{"formula": "Ti", "sg": "P6/mmm", "case": "+0.75% uniaxial strain along [0001]", "xc": "LDA", "volume [Å³/atom]": 16, "experiment": "unstrained Ti (P63/mmc): volume 17.66 Å³/atom (diffraction)"}
{"formula": "Al4GaNPAs3", "sg": "Cm", "xc": "LC-ωPBE", "volume [Å³/atom]": 19}